Computed values

BiSb3Se3Te3 in R3m, -0.8% uniaxial strain along [100] / PBE+D3(BJ) / lattice constant a 4.155 Å / lattice constant c 58.29 Å / density 6.788 g/cm³ / mean distance to the nearest neighbour 2.941 Å / shortest distance from Se to its first shell of neighbours 2.810 Å / longest distance from Se to its first shell of neighbours 3.072 Å
ordered InAs0.5P0.5 in P-4m2 / PBE / lattice constant a 4.293 Å / lattice constant c 6.075 Å / density 4.976 g/cm³ / mean distance to the nearest neighbour 2.615 Å
Sr2ZrRuO6 in P4/mmm / PBEsol / lattice constant a 5.688 Å / lattice constant c 3.997 Å / density 5.953 g/cm³ / mean distance to the nearest neighbour 2.150 Å / shortest distance from Ru to its first shell of neighbours 1.967 Å / longest distance from Ru to its first shell of neighbours 1.998 Å
Mg3Al2N4 in C2/c, +1% biaxial strain in the (100) plane / PBE / lattice constant a 9.883 Å / lattice constant b 7.334 Å / lattice constant c 5.537 Å / density 3.028 g/cm³ / mean distance to the nearest neighbour 1.997 Å / shortest distance from Al to its first shell of neighbours 1.882 Å [lab value: unstrained Mg3Al2N4 (hexagonal): density 3.05 g/cm³]
Cd3SSeTe in P3m1, -1.5% (0001) biaxial strain / r²SCAN / lattice constant a 4.310 Å / lattice constant c 10.88 Å / density 5.463 g/cm³ / mean distance to the nearest neighbour 2.623 Å / shortest distance from Se to its first shell of neighbours 2.654 Å / longest distance from Se to its first shell of neighbours 2.658 Å
In4Ga2P3Sb3 in Cm, +1.6% (001) biaxial strain / PBEsol / lattice constant a 14.30 Å / lattice constant b 4.347 Å / lattice constant c 12.01 Å / density 5.191 g/cm³ / mean distance to the nearest neighbour 2.545 Å / shortest distance from Ga to its first shell of neighbours 2.406 Å
hexagonal CdSe, +1.2% (0001) biaxial strain / PBE / lattice constant a 4.440 Å / lattice constant c 7.089 Å / density 5.252 g/cm³ / mean distance to the nearest neighbour 2.695 Å / shortest distance from Cd to its first shell of neighbours 2.695 Å / longest distance from Cd to its first shell of neighbours 2.700 Å [lab value: unstrained CdSe (P63mc): a = 6.05 Å; unstrained CdSe (wurtzite, P63mc): density 5.6738 g/cm³ (298 K, X-ray density)]
ordered W0.75Mo0.25 in R-3m, -1% (0001) biaxial strain / r²SCAN / lattice constant a 8.871 Å / lattice constant c 2.770 Å / density 17.09 g/cm³ / mean distance to the nearest neighbour 2.722 Å / shortest distance from W to its first shell of neighbours 2.722 Å / longest distance from W to its first shell of neighbours 2.770 Å
GdLaPd4 in F-43m / PBEsol / lattice constant a 7.674 Å / density 10.61 g/cm³ / mean distance to the nearest neighbour 2.864 Å / shortest distance from La to its first shell of neighbours 3.183 Å / longest distance from La to its first shell of neighbours 3.323 Å
tetragonal SrC2 in I4/mmm, uniaxial strain ε = +2% along [001] / PBE / lattice constant a 4.106 Å / lattice constant c 6.942 Å / density 3.168 g/cm³ / mean distance to the nearest neighbour 1.789 Å / shortest distance from C to its first shell of neighbours 1.264 Å / longest distance from C to its first shell of neighbours 1.264 Å [lab value: unstrained SrC2 (I4/mmm): a = 4.11 Å, density 3.19 g/cm³ (pycnometry)]
orthorhombic GdMnO3 / PBE+U / lattice constant a 5.931 Å / lattice constant b 7.541 Å / lattice constant c 5.392 Å [lab value: a = 5.318, b = 5.866, c = 7.431 Å (orthorhombic distorted perovskite (Pbnm), single crystal, Pbnm setting, on the paper's own axes)]
PbSiGe2 in P3m1, uniaxial strain ε = -1.6% along [1-100] / PBEsol / lattice constant a 4.119 Å / lattice constant c 13.88 Å / density 6.127 g/cm³ / mean distance to the nearest neighbour 2.484 Å / shortest distance from Si to its first shell of neighbours 2.352 Å / longest distance from Si to its first shell of neighbours 2.686 Å